First-principles data

Formula & System & Method & Average volume per atom [Å^3/atom] & lab value \\
\hline
Cu3Au-type InPt3 & -0.8% biaxial strain in the (111) plane & GGA-PBE & 16.5 & unstrained InPt3 (Pm-3m): volume = 15.86 Å³/atom (diffraction) \\